Hf2Si4C5 in R-3m
functional: PET-MAD-S 1.6 (machine-learned potential)
remark: doubtful: it includes the strain energy of another functional's geometry
formation energy from the elements: -0.27 eV/atom

Br2Cl3F3 in Cm
functional: PET-MAD-S 1.6+D3(BJ) (machine-learned potential)
formation energy from the elements: -0.54 eV/atom

ordered Ta0.2Nb0.8C in R-3m
functional: DFT (PBEsol)
remark: doubtful: it includes the strain energy of another functional's geometry
formation energy from the elements: -0.64 eV/atom

CrReO4 in Immm
functional: DFT (PBE)
formation energy from the elements: -1.72 eV/atom

Y4S5O in Cm
functional: DFT (PBE)
formation energy from the elements: -2.29 eV/atom

antiperovskite ZnCo3N, spins ferromagnetic
functional: RPBE
remark: doubtful: it includes the strain energy of another functional's geometry
formation energy from the elements: -0.03 eV/atom

ScGe2TaO8 in I-4
functional: MACE-MPA-0 (machine-learned potential)
formation energy from the elements: -2.52 eV/atom

Pd2CoCa2As4 in I4/mmm
functional: DFT (PBE)
formation energy from the elements: -0.71 eV/atom

β-GaS in P63/mmc
functional: MACE-MPA-0 (machine-learned potential)
remark: doubtful: it includes the strain energy of another functional's geometry
formation energy from the elements: -0.65 eV/atom
lab value: formation enthalpy -209.2 kJ/mol (298 K)

ScSbO3 in R-3
functional: MACE-MPA-0 (machine-learned potential)
remark: doubtful: it relaxed to a cell whose proportions differ from the given one's by over 8%
formation energy from the elements: -2.48 eV/atom

VInP2Br2 in Pm
functional: DFT-LDA
remark: doubtful: it includes the strain energy of another functional's geometry
formation energy from the elements: -0.40 eV/atom

TaWAl in P-6m2
functional: r2SCAN meta-GGA
formation energy from the elements: 0.19 eV/atom

TaVO5 in I4mm
functional: DFT (PBE)
formation energy from the elements: -2.42 eV/atom

CuPbOF in P4/nmm
functional: SevenNet-l3i5 (machine-learned potential)
remark: doubtful: it relaxed to a cell whose proportions differ from the given one's by over 8%
formation energy from the elements: -1.03 eV/atom

VSn2Sr2O6 in Cmce
functional: PBE+U
formation energy from the elements: -2.40 eV/atom

HfZr3C4 in Pm-3m
functional: PET-OMat-S (machine-learned potential)
formation energy from the elements: -0.94 eV/atom

ordered BaHg0.5Cd0.5O2 in P4/mmm
functional: DFT (PBEsol)
formation energy from the elements: -1.65 eV/atom

HfCrTiN3 in Imm2
functional: SevenNet-0 (machine-learned potential)
formation energy from the elements: -1.32 eV/atom

Pd4Nd7Gd4Li9 in Cmmm
functional: PBE+U
formation energy from the elements: -0.16 eV/atom

HgPbBr4, isolated sheet
functional: PBE+D3(BJ)
remark: doubtful: it includes the strain energy of another functional's geometry
formation energy from the elements: -0.80 eV/atom

WC-type VC
functional: PET-OMat-S (machine-learned potential)
formation energy from the elements: -0.23 eV/atom
lab value: VC (Fm-3m): formation enthalpy -100.83 kJ/mol (298 K)

Ni8PdMg3 in P-4m2
functional: revPBE
remark: doubtful: it includes the strain energy of another functional's geometry
formation energy from the elements: -0.13 eV/atom

rock-salt GaN in Fm-3m
functional: r2SCAN meta-GGA
formation energy from the elements: -0.21 eV/atom
lab value: GaN (P63mc): formation enthalpy -100 kJ/mol, or -0.54 eV/atom

BiNbO4 in Cmmm
functional: DFT (PBEsol)
formation energy from the elements: -2.07 eV/atom